half-Heusler MgCuSb (space group F-43m, No. 216), +1.5% biaxial strain in the (001) plane by PBEsol+D3(BJ) => volume 18.9 Å³/atom [experimental value: unstrained MgCuSb (F-43m): volume = 19.55 Å³/atom (diffraction)]
Ti-Fe-Rh compound Ti3FeRh2 (space group P4/mmm, No. 123) by DFT-LDA => volume 13.4 Å³/atom
Pb6GeSi5 (space group P3m1, No. 156) by SOGGA => volume 29.1 Å³/atom
strontium copper tin oxide (SrCu3Sn4O12) (space group Im-3, No. 204) by r²SCAN => volume 11.5 Å³/atom
Sc6Bi2P (space group P-62m) by MACE-MPA-0 (machine-learned potential) => volume 22.3 Å³/atom
HfZrSi2C4 (space group P3m1, No. 156), +4.5% biaxial strain in the (0001) plane by MS2 => volume 13.9 Å³/atom
uranium copper phosphide (UCuP2) (space group I4/mmm, No. 139), +3% biaxial strain in the (001) plane by PET-OMat-S (machine-learned potential) => volume 16.9 Å³/atom
lead zinc sulfide (PbZn4S5) (space group I4/mmm, No. 139) by GGA-PBEsol => volume 18.1 Å³/atom
C4H12F4O2Se2Sn2 (space group P-1, No. 2), +2.4% uniaxial strain along [100] by PET-MAD-S 1.6+D3(BJ) (machine-learned potential) => volume 11.9 Å³/atom
Cu2TiSeTe2 (space group Cmc21) by r²SCAN => volume 21.8 Å³/atom
beryllium zinc selenide (BeZnSe2) (space group Cc, No. 9) by HSE => volume 19.9 Å³/atom
HfWMn4 (space group F-43m), +1.5% uniaxial strain along [111] by PET-OMAD-S (machine-learned potential) => volume 12.8 Å³/atom
sodium magnesium antimonide (NaMgSb) (space group P4/nmm, No. 129), -1% uniaxial strain along [110] by PET-OMAD-S+D3(BJ) (machine-learned potential) => volume 25.1 Å³/atom [experimental value: unstrained NaMgSb (P4/nmm): volume = 27.57 Å³/atom (diffraction)]
Nb-Co-Al compound Nb3Co3Al2 (space group R32, No. 155) by MACE-MPA-0 (machine-learned potential) => volume 14.5 Å³/atom
WV2S2Se4 (space group P3m1, No. 156) by r2SCAN+D3(BJ) => volume 20.0 Å³/atom
U-Ir-Pb compound UIrPb2 (space group Immm, No. 71) by GGA-PBEsol => volume 24.3 Å³/atom
yttrium copper fluoride (YCuF6) (space group R-3m, No. 166) by GGA-PBEsol => volume 10.9 Å³/atom
copper zinc oxide (CuZn5O6) (space group P3m1, No. 156) by BLYP (remark: doubtful) => volume 12.7 Å³/atom
Ti2CGe MAX phase (space group P63/mmc) by vdW-DF-cx => volume 13.2 Å³/atom
Pt-Cu-Sn compound Pt4Cu3Sn (space group I4/mmm, No. 139) by r²SCAN => volume 14.4 Å³/atom
V12As3P (space group Fm-3) by r²SCAN => volume 12.8 Å³/atom
Co2PdSe4 (space group P-1), C2/m order by r²SCAN => volume 17.7 Å³/atom
LaCrSe3 (space group R-3) by GGA-PBEsol => volume 22.3 Å³/atom
columbite-type tin dioxide by MACE-MPA-0 (machine-learned potential) => volume 12.3 Å³/atom [experimental value: SnO2 (P42/mnm): volume = 11.92 Å³/atom (diffraction)]